Within DFT (PBE), the indium aluminum phosphide InAl5P6 [P31m] is found to have a lowest optical phonon at the zone centre (negative if imaginary) of 85.68 cm⁻¹, a mean electronic relative permittivity of 8.572, a long-wavelength refractive index (mean over directions) of 2.928 and a birefringence (extraordinary less ordinary index) of 0.055.
the vanadium tungsten nitride VWN2 [Imm2] (-2% axial strain in the [100] direction) was studied in PET-MAD-S 1.6 (machine-learned potential), where its volume equals 9.3 Å³/atom.
Cd4 Se3 Te1 [P3m1] (-1.5% axial strain in the [0001] direction) was studied in r2SCAN meta-GGA, where its mean transverse strain equals 0.477 %.
Within DFT (PBE), SrGeO3 [R32] (at 15 GPa) is found to have a lattice constant a of 5.596 Å, a lattice constant c of 13.19 Å, a density of 5.802 g/cm³, a mean distance to the nearest neighbour of 1.997 Å, a shortest distance from O to its first shell of neighbours of 1.919 Å and a longest distance from O to its first shell of neighbours of 1.962 Å. As measured, SrGeO3 (triclinic, P-1) at ambient pressure has a density of 4.47 g/cm³ (direct density measurement).
Within DFT (PBEsol), α-quartz SiO2 is found to have a volume of 12.9 Å³/atom. In the lab, it shows a volume of 12.56 Å³/atom (diffraction).
Within DFT (PBE), GeTiO4 [P-3m1] (at 2 GPa) is found to have a volume of 22.8 Å³/atom.
Hg5 Se1 Te4 [I4/mmm] was studied in DFT (PBEsol), where its density of states within about 0.2 eV of the Fermi level equals 0.532 states/eV per atom.
Within DFT (PBEsol), CuAu-type InGaAs2 (remark: doubtful) is found to have an elastic constant C44 of 41.55 GPa, a Poisson's ratio (Hill average) of 0.292, a Vickers hardness (empirical estimate) of 4.576 GPa, a longitudinal speed of sound in a polycrystal of 4.355 km/s, a transverse speed of sound in a polycrystal of 2.358 km/s and an elastic Debye temperature of 266.3 K.
Within DFT (PBEsol), Co3Pt2Ni3 [P-4m2] (+2% biaxial strain in the (001) plane) is found to have a net magnetic moment of 1.01 μB/atom.
Cd1 Cl2 F2 K2 [P4/mmm] was studied in r2SCAN+D3(BJ), where its mean electron effective mass equals 0.50 m_e.
demicheleite-(Br) (BiSBr) [Pnma] (+0.75% axial strain in the [010] direction) was studied in PBE+D3(BJ), where its lattice constant a equals 8.146 Å, its lattice constant b equals 4.084 Å, its lattice constant c equals 9.686 Å, its density equals 6.616 g/cm³, its mean distance to the nearest neighbour equals 2.767 Å and its shortest distance from Bi to its first shell of neighbours equals 2.628 Å. Measurements on BiSBr (Pnma) find a = 8.155, b = 4.064, c = 9.86 Å (powder X-ray diffraction, on the paper's own axes). Measurements on unstrained BiSBr (Pnma) find a density of 6.83 g/cm³ (298 K, X-ray).
Within DFT (PBEsol), the rubidium titanium platinum chloride Rb4TiPtCl12 [P-3m1] is found to have a density of 3.452 g/cm³, a mean distance to the nearest neighbour of 2.573 Å, a lattice constant a of 6.885 Å, a lattice constant c of 11.84 Å and a mean distance from the Cl site to its first shell of neighbours of 2.331 Å.
the Hf-Al compound HfAl [Pmma] was studied in DFT (PBEsol), where its density of states within about 0.4 eV of the Fermi level equals 0.752 states/eV per atom and its energy relative to the P-6m2 order equals -103.1 meV/atom.
Within MACE-MPA-0 (machine-learned potential), HfVTi2O8 [P2] is found to have a volume of 12.4 Å³/atom.
Hf3ScN4 [Pm-3m] was studied in DFT-LDA, where its theoretical band gap equals 0.00 eV.
the rubidium palladium telluride Rb2Pd3Te4 [Fddd] (uniaxial ε_[100] = +3%, ε⊥ = 0) was studied in DFT (PBE), where its mean distance to the nearest neighbour equals 2.949 Å, its shortest distance from Te to its first shell of neighbours equals 2.653 Å and its longest distance from Te to its first shell of neighbours equals 2.663 Å.
Al4 As1 P3 [Amm2] was studied in GFN1-xTB (tight binding), where its volume equals 21.4 Å³/atom.
Within DFT-LDA, the zirconium tantalum nitride ZrTaN2 [P-6m2] is found to have a density of states within about 0.2 eV of the Fermi level of 0.353 states/eV per atom and a mean Fermi velocity of 4.620 10⁵ m/s.
the vanadium molybdenum silicide VMoSi4 [Cmmm] was studied in PET-OMat-S (machine-learned potential), where its shear modulus (Hill average) equals 137.7 GPa and its Young's modulus (Hill average) equals 330.7 GPa.
Within r2SCAN meta-GGA, the cobalt bismuth titanium oxide CoBi2TiO6 [C2/c] is found to have a net magnetic moment of 0.00 μB/atom.
Within DFT (PBE), Ge5 Si3 [P3m1] (+1% axial strain in the [11-20] direction) is found to have a lattice constant a of 3.990 Å, a lattice constant c of 13.06 Å, a density of 4.100 g/cm³, a mean distance to the nearest neighbour of 2.424 Å, a shortest distance from Si to its first shell of neighbours of 2.359 Å and a longest distance from Si to its first shell of neighbours of 2.451 Å.
As1 Ca1 I1 Sr1 [Pmm2] was studied in PBEsol+D3(BJ), where its mean electron effective mass equals 0.28 m_e.
Within PBEsol0, Ta3SbO10 [Amm2] is found to have a theoretical smallest direct gap of 5.476 eV.
Within RPBE+D3, SnO2 [P6222] is found to have a formation energy of -1.18 eV/atom. Measurements on SnO2 (rutile, P42/mnm) find a formation enthalpy of -138.8 kcal/mol.